Task: estimate the DFT-LDA result for HgLi2SSe3Si (space group No. 8) (remark: doubtful: it includes the strain energy of another functional's geometry).
Answer: enthalpy of formation -0.8 eV per atom

Task: estimate the r²SCAN-L result for BaMn2Sn2 (space group No. 139) (remark: doubtful: it includes the strain energy of another functional's geometry).
Answer: enthalpy of formation -0.4 eV per atom

Q: What does GW (G0W0 from r²SCAN) give for In3Ga4AlAs8 (space group Pm)?
A: The calculated Eg (direct) is 0.746 eV.

Task: estimate the PET-OMAD-S (machine-learned potential) result for YLuBi (space group P4/nmm).
Answer: atomic volume 28 Å^3/atom

Q: What does SCAN+rVV10 give for As2W (space group No. 12) (remark: doubtful: it includes the strain energy of another functional's geometry)?
A: The enthalpy of formation is 0.5 eV per atom.

Q: What does CAM-B3LYP give for O2S (space group No. 4)?
A: The calculated energy gap is 7.8 eV.

Task: estimate the r²SCAN result for BaNi2Sb2 (space group No. 139).
Answer: enthalpy of formation -0.6 eV per atom

Q: What does r²SCAN give for Mg2Pd9Sc (space group No. 166) (under 8 GPa pressure)?
A: The density of states within about 0.4 eV of the Fermi energy is 0.582 states/eV per atom.

Task: estimate the DFT-LDA result for ordered Al0.5In0.5S (space group No. 160).
Answer: isotropic shear modulus μ (Hill approximation) 38.64 GPa, polycrystalline Young's modulus (Hill) 96.67 GPa, second-order elastic constant C11 120.0 GPa, second-order elastic constant C12 38.50 GPa, second-order elastic constant C13 33.54 GPa and second-order elastic constant C33 131.1 GPa

Task: estimate the r²SCAN result for Co2Ga2Sn (space group No. 164).
Answer: atomic volume 15 Å^3/atom

Task: estimate the r²SCAN+D3(BJ) result for Fe8S4Se3Te (space group No. 107) (uniaxial [100] strain of +1.2%).
Answer: atomic volume 17 Å^3/atom

Task: estimate the r²SCAN+SOC result for In3Rh4Sc (space group No. 166).
Answer: enthalpy of formation -0.7 eV per atom

Task: estimate the PBEsol+DMFT result for Ag2Co4MoTi (space group No. 115).
Answer: largest screened d-shell local moment in the paramagnetic phase 0.192 Bohr magnetons, maximum instantaneous local moment of a d shell 1.806 Bohr magnetons and QP mass enhancement 1.363

Task: estimate the r²SCAN result for Y2Pd5Si2 (space group P4/mmm).
Answer: density of states within about 0.2 eV of the Fermi energy 0.317 states/eV per atom, isotropic shear modulus μ (Hill approximation) 59.36 GPa, polycrystalline Young's modulus (Hill) 156.0 GPa, second-order elastic constant C11 193.4 GPa, second-order elastic constant C12 105.6 GPa and second-order elastic constant C13 113.2 GPa

Task: estimate the GGA-PBEsol result for InIrY (space group No. 12).
Answer: density of states within about 0.2 eV of the Fermi energy 0.474 states/eV per atom, isotropic shear modulus μ (Hill approximation) 31.53 GPa, polycrystalline Young's modulus (Hill) 84.53 GPa, ν (Hill average) 0.340, longitudinal wave velocity of the polycrystalline aggregate 3.580 km s⁻¹ and transverse sound velocity vt of the polycrystalline aggregate 1.761 km s⁻¹

Q: What does DFT-LDA give for AgCs3Ge4 (space group No. 59) (remark: doubtful: it includes the strain energy of another functional's geometry)?
A: The enthalpy of formation is -0.2 eV per atom.

Task: estimate the rVV10 result for C4H10Se (space group P21) (at 1 GPa) (remark: without LO-TO splitting).
Answer: maximum zone-center phonon frequency (no LO-TO splitting) 3045 cm-1

Task: estimate the r²SCAN result for Au2Cd2ScY (space group No. 123) (ε_biax = +1.5% in the (110) plane).
Answer: density of states within about 0.2 eV of the Fermi energy 0.447 states/eV per atom, ΔE vs. the undeformed cell 4.571 meV atom⁻¹ and average in-plane normal stress (+ tensile, − compressive) 2.459 GPa

Q: What does vdW-DF-cx give for rutile O2V (uniaxial [110] strain of +1.2%)?
A: The density of states within about 0.2 eV of the Fermi energy is 0.511 states/eV per atom, the spin polarisation near the Fermi level is 92.39 % and the largest local magnetic moment (spin contribution) is 1.028 Bohr magnetons.

Q: What does GGA-PBEsol give for O8Si2SnZr (space group No. 82) (ε_biax = +1.5% in the (001) plane)?
A: The median energy of optical transitions is 8.995 eV, the ΔE vs. the undeformed cell is 5.792 meV atom⁻¹ and the average in-plane normal stress (+ tensile, − compressive) is 6.493 GPa.

Task: estimate the GGA-PBEsol result for MgAl2P2 (space group P63/mmc) (on the lattice of MgIn2P2).
Answer: bulk modulus K 37 GPa

Q: What does r²SCAN+D3(BJ) give for As2B3Ga3N4 (space group No. 38)?
A: The calculated energy gap is 0.0 eV.

Q: What does HSE give for C2KO2Rb (space group No. 63) (uniaxial [010] strain of +1.5%)?
A: The electron effective mass m* is 0.62 mₑ.

Q: What does r²SCAN give for In2Al4As3P3 (space group P3m1)?
A: The enthalpy of formation is -0.6 eV per atom.

Q: What does B3LYP give for AlCuTe2 (space group No. 122)?
A: The calculated Eg (direct) is 2.518 eV.
In experiments on it, the band gap is 2.06 eV.

Q: What does r²SCAN give for CaIn2Ir (space group No. 63)?
A: The density of states within about 0.2 eV of the Fermi energy is 0.451 states/eV per atom.

Task: estimate the LAK result for NbO4Zr (space group No. 166).
Answer: density of states within about 0.2 eV of the Fermi energy 1.150 states/eV per atom

Q: What does GGA-PBEsol give for Co7Mo2Nb4 (space group No. 160) (ε_biax = +2.4% in the (0001) plane)?
A: The out-of-plane strain normal to (0001) is -1.577 %.

Q: What does DFT-LDA give for alpha-AuTi (ε_biax = -1% in the (001) plane)?
A: The density of states within about 0.2 eV of the Fermi energy is 0.521 states/eV per atom, the ⟨vF⟩ is 4.032 10⁵ m/s, the ΔE vs. the undeformed cell is 1.776 meV atom⁻¹ and the average in-plane normal stress (+ tensile, − compressive) is -1.842 GPa.

Q: What does WC give for Hf2Sn (space group No. 139) (ε_biax = +1.5% in the (001) plane) (remark: doubtful: the average over energy may be far from the value at the Fermi level itself, and can even change the other way)?
A: The density of states within about 0.2 eV of the Fermi energy is 0.517 states/eV per atom.

Q: What does HSE give for AsBaPRu2 (space group No. 107)?
A: The density of states within about 0.2 eV of the Fermi energy is 0.251 states/eV per atom, the isotropic shear modulus μ (Hill approximation) is 51.56 GPa, the polycrystalline Young's modulus (Hill) is 130.2 GPa, the second-order elastic constant C11 is 206.8 GPa, the second-order elastic constant C12 is 77.14 GPa and the second-order elastic constant C13 is 54.13 GPa.

Task: estimate the HLE17 result for Ni3O8 (space group No. 148).
Answer: magnetic moment 0.4 μ_B/atom